Calculated properties

| crystal | space group | case | method | remark | result | lab value |
|---|---|---|---|---|---|---|
| C15 NbCo2 | Fd-3m | -2.4% uniaxial strain along [111] | PBEsol | - | N(E) within ~0.2 eV of E_F 1.556 states/eV per atom; E(ε) − E(0) 8.954 meV atom⁻¹; applied uniaxial stress (σ > 0 for tension) -9.757 GPa | - |
| SnHfSeTe3 | Pm, No. 6 | - | r²SCAN | - | N(E) within ~0.2 eV of E_F 0.223 states/eV per atom | - |
| Ag2SbAlTe4 | C2 | - | HLE16 | doubtful | hole effective mass m_h* harmonically averaged over directions 0.756 m_0 | - |
| KCsH2Cl4 | I422, No. 97 | using the CsKH2Br4 cell parameters | TPSSh | - | calculated band gap 6.11 eV | - |
| Pd2HfSe6 | C2/m, No. 12 | - | r2SCAN+rVV10 | - | ΔH_f -0.68 eV/atom | - |
| Ni5Mo | P-62m, No. 189 | at 15 GPa | SevenNet-l3i5 (machine-learned potential) | - | volume 10.8 Å^3/atom | - |
| SrCaTe4 | P4/nbm | - | HSEsol | - | calculated band gap 0.74 eV | - |
| CTe2 | Pa-3 | - | MS-PBEl | - | N(E) within ~0.4 eV of E_F 0.499 states/eV per atom | - |
| Cr3Ru4Zn | R-3m | - | PET-OMat-S (machine-learned potential) | - | bulk elastic modulus 221 GPa | - |
| W2VSe4Te2 | P3m1, No. 156 | using the TaW2Se4Te2 cell parameters | HSE06 | - | largest on-site spin moment 1.312 Bohr magnetons | - |
| Al | Fm-3m | - | HSE06 | - | volume 16.3 Å^3/atom | volume 16.41 Å³/atom (diffraction) |
| Ag2LiPt9 | P-3m1, No. 164 | ε_biax = -1.6% in the (0001) plane | PBEsol | - | calculated band gap 0.00 eV | - |
| Sn3MgO4 | P4mm, No. 99 | - | N12 | - | hole effective mass m_h* harmonically averaged over directions 1.556 m_0 | - |
| Cs2Cu2ZrTe4 | C222 | - | revM11 | - | calculated band gap 6.24 eV | - |
| Zn3HgSSe3 | Cm, No. 8 | - | PBEsol | - | effective mass of electrons 0.06 m_0 | - |
| orthorhombic MoGe2 | - | - | SOGGA | - | N(E) within ~0.4 eV of E_F 0.158 states/eV per atom | - |
| MAX-phase GaZr2C | - | - | r²SCAN | - | volume 17.0 Å^3/atom | - |
| Pt5Yb | P6/mmm, No. 191 | uniaxial [0001] strain of +2.4% | PBEsol | doubtful: two programs disagree under PBEsol | N(E) within ~0.2 eV of E_F 0.614 states/eV per atom; E(ε) − E(0) 10.27 meV atom⁻¹ | - |
| Nb3RuC2N2 | P3m1, No. 156 | using the TaNb3C2N2 cell parameters | PBEsol | - | calculated band gap 0.00 eV | - |
| CuAuSb | F-43m, No. 216 | - | r²SCAN | - | N(E) within ~0.2 eV of E_F 0.333 states/eV per atom; average electron speed at the Fermi level 9.651 10⁵ m/s | - |
| Al5Sn3 | P4/mmm | - | TM | - | ΔH_f 0.10 eV/atom | - |
| InSbSe2 | C2/m, No. 12 | - | LDA | - | ΔH_f -0.33 eV/atom | - |
| PbSrF6 | R-3, No. 148 | - | BLYP | - | effective mass of electrons 1.02 m_0 | - |
| Co3FeSi2 | C2/m, No. 12 | - | HSE12s | - | calculated band gap 0.00 eV | - |
| Sn2Cd4STe5 | P3m1, No. 156 | using the Pb4Sn2STe5 cell parameters | HSE06 | - | N(E) within ~0.4 eV of E_F 0.109 states/eV per atom | - |
| IrLa2O5 | I4/m, No. 87 | - | PBEsol | - | volume 14.4 Å^3/atom | - |
| wurtzite ZnSe | P63mc | +1.5% uniaxial strain along [11-20] | LDA | - | effective mass of electrons 0.09 m_0 | unstrained ZnSe (zincblende, F-43m): electron mass 0.14 m_e (300 K) |
| Al3Cu2RhSc3 | P-62m, No. 189 | - | r²SCAN | - | a-axis length 6.886 Å; lattice parameter c 3.694 Å; crystal density 4.880 g/cc; average nearest-neighbor distance ⟨d_NN⟩ 2.634 Å | - |
| Ge6SSe4Te | Cm, No. 8 | - | HSE06 | - | calculated band gap 0.50 eV | - |
| Al2Ga2As3Sb | R3m, No. 160 | - | r²SCAN | - | volume 24.4 Å^3/atom | - |
| La2AgPb | Fm-3m | - | SG4 | - | C44 23.81 GPa; Poisson's ratio (Voigt–Reuss–Hill average) 0.378; longitudinal sound velocity v_l (polycrystalline) 2.978 km/s; polycrystalline transverse sound velocity 1.321 km/s; Debye temperature derived from elastic moduli 144.8 K | - |
| NbBiCa2O6 | C2/m, No. 12 | - | MACE-MPA-0 (machine-learned potential) | - | ΔH_f -2.57 eV/atom | - |